We ran DFT-PBE on rock salt LiCl [Fm-3m, no. 225] ((110) biaxial strain, ε = +0.8%) and found that its average volume per atom is 17.2 Å3/atom. As measured, unstrained LiCl (Fm-3m) has a volume of 17.00 Å³/atom (diffraction).
We ran PET-MAD-S 1.6 (machine-learned potential) on GeSi5 [Pmma, no. 51] and found that its average volume per atom is 20.6 Å3/atom.
When W2Mn3Si [P63/mmc] (spins alternating (0001) planes) is calculated with AM05, the average volume per atom is 12.2 Å3/atom.
We ran AM05 on PdNi [P-6m2, no. 187] ((10-10) biaxial strain, ε = +2.25%) and found that its average volume per atom is 13.0 Å3/atom.
We ran PET-MAD-S 1.6 (machine-learned potential) on GaAl2BP4 [P3m1, no. 156] and found that its average volume per atom is 18.3 Å3/atom.
We ran SevenNet-l3i5 (machine-learned potential) on RuCo3 [R-3m, no. 166] ((0001) biaxial strain, ε = -1%) and found that its average volume per atom is 11.7 Å3/atom.
When NaLiY2S4 [P1] (P1 order) is calculated with DFT-r2SCAN, the average volume per atom is 21.3 Å3/atom.
We ran PET-OMAD-S+D3(BJ) (machine-learned potential) on GaAlO3 [Cm, no. 8] ((001) biaxial strain, ε = +1%) and found that its average volume per atom is 10.0 Å3/atom.
When SbNbSe2Te2 [P-6m2] is calculated with PBE+D3(BJ), the average volume per atom is 24.2 Å3/atom.
When La2OSe2 [P21/c, no. 14] ((001) biaxial strain, ε = +1.6%) is calculated with PET-MAD-S 1.6 (machine-learned potential), the average volume per atom is 25.0 Å3/atom.
We ran revTPSS on NbAl12 [Im-3] and found that its average volume per atom is 16.9 Å3/atom.
When In2AlGaAs4 [P3m1, no. 156] (at 3 gigapascals) is calculated with MACE-MPA-0 (machine-learned potential), the average volume per atom is 25.4 Å3/atom.
When Nd2Mn3FeSi4 [P-4m2] is calculated with DFT-PBE, the average volume per atom is 16.3 Å3/atom.
We ran rVV10 on CrPtS4 [P2/m, no. 10] ((100) biaxial strain, ε = +3%) and found that its average volume per atom is 18.9 Å3/atom.
When Sc2InGaO6 [R3, no. 146] (uniaxially strained by +3% along [1-100]) is calculated with DFT-r2SCAN, the average volume per atom is 11.5 Å3/atom.
We ran PET-MAD-S 1.6 (machine-learned potential) on La4LuSc3O12 [P-1, no. 2] (uniaxially strained by +2% along [001]) and found that its average volume per atom is 13.7 Å3/atom.